{"formula": "ScNbC2", "sg": "R-3m, #166", "xc": "r2SCAN meta-GGA", "volume per atom [A^3/atom]": 12}
{"formula": "Sr3Ni2Zn4", "sg": "C2/m, #12", "xc": "r2SCAN meta-GGA", "volume per atom [A^3/atom]": 23}
{"formula": "C24H28B2CaN16O2", "sg": "P-1, #2", "xc": "r2SCAN+rVV10", "volume per atom [A^3/atom]": 10}
{"formula": "Mg4PtCu2", "sg": "R-3m, #166", "xc": "r2SCAN meta-GGA", "volume per atom [A^3/atom]": 17}
{"formula": "VCr2Ge", "sg": "P4_2/mmc, #131", "xc": "r2SCAN meta-GGA", "volume per atom [A^3/atom]": 13}
{"formula": "ZrIr5Al4", "sg": "P4/mmm, #123", "xc": "r2SCAN meta-GGA", "volume per atom [A^3/atom]": 14}
{"formula": "Fr2Hg3Ge2S8", "sg": "P-1, #2", "xc": "r2SCAN+rVV10", "volume per atom [A^3/atom]": 28}
{"formula": "Sr4LaO(BO3)3", "sg": "Cm", "xc": "r2SCAN meta-GGA", "volume per atom [A^3/atom]": 15}
{"formula": "MgRh2Ga5", "sg": "Immm, #71", "xc": "r2SCAN meta-GGA", "volume per atom [A^3/atom]": 16}
{"formula": "Ba2InWO6", "sg": "I4/mmm, #139", "xc": "r2SCAN+U", "volume per atom [A^3/atom]": 14}
{"formula": "NiIr4", "sg": "I4/m, #87", "xc": "r2SCAN meta-GGA", "volume per atom [A^3/atom]": 14}
{"formula": "CaCu5-type ThCo5", "xc": "r2SCAN meta-GGA", "volume per atom [A^3/atom]": 14, "experiment": "volume = 14.43 Å³/atom (diffraction)"}
{"formula": "Ag3SiSe4", "sg": "I-42m, #121", "xc": "r2SCAN+rVV10", "volume per atom [A^3/atom]": 25}
{"formula": "Y4Au3Zn", "sg": "Pmm2", "xc": "r2SCAN meta-GGA", "volume per atom [A^3/atom]": 24}
{"formula": "SrCuMg(PO4)2", "sg": "P-1, #2", "xc": "r2SCAN+U", "volume per atom [A^3/atom]": 12}
{"formula": "CrThO4(IO3)2", "sg": "P2_12_12_1, #19", "xc": "r2SCAN meta-GGA", "volume per atom [A^3/atom]": 15}